Simulation summary

1. tetragonal AgCaAs [#139]: PBEsol V/N 21.3 Å³/atom; vs experimental value: AgCaAs (P-62m): volume = 21.32 Å³/atom (diffraction)